crystal  space group  case  functional  remark  result  expt.
Cr1 Mg1 N2  P6<sub>3</sub>/mmc  at T = 300 K  DFT (r2SCAN)  -  median phonon mean free path for heat conduction 62 nm; κ-weighted median phonon speed 5.5 km s⁻¹; median τ<sub>ph</sub> (heat carriers) 11 ps  -
Mg1 S2 Zn1  Cm  free holes  HSE06 + spin-orbit coupling  -  thermopower S with 1e+18 carriers/cm³ at 600 K 721 μV/K; thermopower S with 1e+19 carriers/cm³ at 600 K 523 μV/K; thermopower S with 1e+20 carriers/cm³ at 600 K 328 μV/K; thermopower S with 1e+21 carriers/cm³ at 600 K 150 μV/K  -
S2 W1  P-6m2  -  r2SCAN+rVV10  -  enthalpy of formation -0.91 eV/atom  S2 W1 (P63/mmc): formation enthalpy -259.4 kJ/mol (thermochemical tables)
Al1 B1 Cu2 Se4  I-4  -  DFT (r2SCAN)  -  square root of the c-axis mean-square displacement (MSD) of Se at 298 K 0.085 angstrom; Se RMS displacement ⊥ c at 298 K 0.083 angstrom  -
Li2 O2 Pd1  Immm  at T = 300 K  DFT (r2SCAN)  -  lattice heat conductivity 23 W/(m·K); isotopically pure lattice thermal conductivity 23 W/(m·K); lattice contribution to the thermal conductivity with 100 nm grains 13 W/(m·K); thermal diffusivity due to phonons 7.4 mm²/s; C<sub>V</sub> per unit volume 3.03 MJ/(m³ K); heat-capacity-weighted relative anharmonic linewidth (% of phonon frequency) 1.8  -
AlVO4  Cmcm  holes  HSE06 + spin-orbit coupling  -  maximum S²σ/τ at 300 K for abs(S) ≥ 100 μV/K 6.7 ×10¹⁰ W/(m K² s)  -
As4 Be1 Cd1 Ge2  I-4  free holes  HSE06 + spin-orbit coupling  -  maximum S²σ/τ at 300 K for abs(S) ≥ 100 μV/K 6.1 ×10¹⁰ W/(m K² s); maximum S²σ/τ at 600 K for abs(S) ≥ 100 μV/K 27 ×10¹⁰ W/(m K² s)  -
Sr2Ti4O9F2  C2/m  -  DFT (r2SCAN)  without LO-TO splitting  maximum zone-center phonon frequency (no LO-TO splitting) 903 cm⁻¹  -
In1 Se3 Sn1  P-1  -  r2SCAN+rVV10  -  V/N 27.5 Å3/atom  -
Ba3 Hf1 O9 Ti2  P-3m1  free holes  r2SCAN + spin-orbit coupling  -  thermopower S with 1e+18 carriers/cm³ at 900 K 853 μV/K; thermopower S with 1e+19 carriers/cm³ at 900 K 654 μV/K; thermopower S with 1e+20 carriers/cm³ at 900 K 456 μV/K; thermopower S with 1e+21 carriers/cm³ at 900 K 258 μV/K  -
La1 Mn1 N2  Pmmn  -  r2SCAN and PBEsol+U  -  frequency ω of the strongest infrared-active mode 516 cm⁻¹; integrated intensity of the strongest infrared absorption band 2289 km/mol; total integrated IR intensity 7471 km/mol; highest longitudinal-optic (LO) polar mode frequency 679 cm⁻¹  -
wurtz-stannite Cu<sub>2</sub>FeSiS<sub>4</sub>  -  -  DFT (r2SCAN)  -  enthalpy of formation -0.57 eV/atom  -
Ba3Al2P4  Pnma  holes  r2SCAN + spin-orbit coupling  -  thermopower S with 1e+18 carriers/cm³ at 300 K 572 μV/K; thermopower S with 1e+19 carriers/cm³ at 300 K 376 μV/K; thermopower S with 1e+20 carriers/cm³ at 300 K 194 μV/K; thermopower S with 1e+21 carriers/cm³ at 300 K 61 μV/K  -
Mo2 Pt1 Rh1  Pmm2  -  PBEsol + spin-orbit coupling  -  ω<sub>p</sub> 5.7 eV; Fermi-surface rms of the electron group velocity 0.58 ×10⁶ m/s; N(E<sub>F</sub>) for both spins 0.54 per eV per atom; electron–phonon coupling constant λ 0.32; electron–phonon transport coupling constant λ<sub>tr</sub> 0.34; phonon energy at which the cumulative transport electron-phonon coupling reaches half its total 23 meV  -
forsterite (Mg<sub>2</sub>SiO<sub>4</sub>)  Pnma  -  DFT (r2SCAN)  -  low-frequency dielectric constant 6.9  static permittivity 6.3 (forsterite, commercial microwave dielectric ceramic)
Cu1 Lu1 O8 W2  P2/c  -  DFT (r2SCAN)  -  low-frequency dielectric constant 17.9  -
1:2 ordered perovskite Ba<sub>3</sub>MgNb<sub>2</sub>O<sub>9</sub>  -  at T = 300 K  DFT (r2SCAN)  -  frequency at 50% cumulative lattice thermal conductivity 62 cm⁻¹; frequency at 90% cumulative lattice thermal conductivity 264 cm⁻¹  -
ilmenite-type NiMnO<sub>3</sub>  -  -  r2SCAN+U  -  first moment of the normalized nickel partial phonon density of states 229 cm⁻¹; first moment of the normalized manganese partial phonon density of states 349 cm⁻¹; first moment of the normalized oxygen partial phonon density of states 494 cm⁻¹  -
Al3 N4 Sc1  Cm  -  DFT (r2SCAN)  -  average static dielectric constant 9.6; average polar optical phonon energy ħω_po 104 meV; average phonon energy 60 meV  Sc0.25Al0.75N (alloy, wurtzite, P63mc): static permittivity 22 (film, along c, 300 K, capacitance-voltage)
In7 S10  R32  -  r2SCAN+rVV10  -  F<sub>vib</sub> including zero-point energy at 50 K 35 meV/atom; F<sub>vib</sub> including zero-point energy at 100 K 30 meV/atom; F<sub>vib</sub> including zero-point energy at 200 K 9 meV/atom; F<sub>vib</sub> including zero-point energy at 298 K -21 meV/atom; F<sub>vib</sub> including zero-point energy at 600 K -157 meV/atom; F<sub>vib</sub> including zero-point energy at 1000 K -396 meV/atom  -
Ba3 O6 Y2  I4/mmm  free holes  HSE06 + spin-orbit coupling  -  maximum power factor divided by relaxation time at 300 K 7.9 ×10¹⁰ W/(m K² s); maximum power factor divided by relaxation time at 600 K 25 ×10¹⁰ W/(m K² s); maximum power factor divided by relaxation time at 900 K 38 ×10¹⁰ W/(m K² s)  -
Cm<sub>6</sub>HfO<sub>12</sub>  R-3  at T = 600 K  DFT (r2SCAN)  -  phonon thermal conductivity in the a direction inside one 100 nm grain 2.1 W/(m·K); κ<sub>L</sub> along b in a single 100 nm grain 2.1 W/(m·K); lattice contribution to the thermal conductivity along c within one grain of size 100 nm 2.1 W/(m·K)  -
Pt1 Sb1 Si1  Pbca  -  r2SCAN + spin-orbit coupling  The undoped crystal's own electrons and holes change the coefficient by 10 μV/K or more up to 10¹⁸ per cm³ at 300 K, up to 10¹⁹ at 600 K and up to 10²⁰ at 900 K, and the second set's often at heavier doping and lower temperature too. Those values hang on the gap, and on giving electrons and holes the same relaxation time. HSE06 gives these bands a gap of 0.40 eV  intrinsic thermopower at 300 K with a scattering rate proportional to the density of states 241 μV/K; intrinsic thermopower at 600 K with a scattering rate proportional to the density of states 52 μV/K; intrinsic thermopower at 900 K with a scattering rate proportional to the density of states 7 μV/K  -
La5 Pt1 Se4  I4/mmm  -  PBEsol + spin-orbit coupling  -  critical temperature for superconductivity with Coulomb parameter μ* = 0.10 0.00 K; critical temperature for superconductivity with Coulomb parameter μ* = 0.16 0.00 K  -